Simulation summary

| crystal | symmetry | system | method | result | measured |
|---|---|---|---|---|---|
| BaB6 (barium hexaboride) | Pm-3m, No. 221 | r2SCAN-optimized structure | HSE | computed band gap 0.39 eV | - |
| o-silicon phosphide | - | using the r2SCAN-rVV10 relaxed structure | G₀W₀@r2SCAN | computed band gap 2.09 eV | band gap 1.71 eV |
| delta-hafnium nitride | - | - | optB86b-vdW | ΔEf -1.91 eV atom⁻¹ | formation enthalpy -369 kJ/mol (cubic, 298 K) |
| α-bismuth niobate | - | - | HSE | a-axis length 5.707 angstrom; b 11.725 angstrom; unit-cell parameter c 5.015 angstrom | a = 5.683, b = 11.717, c = 4.985 Å (diffraction, on the paper's own axes) |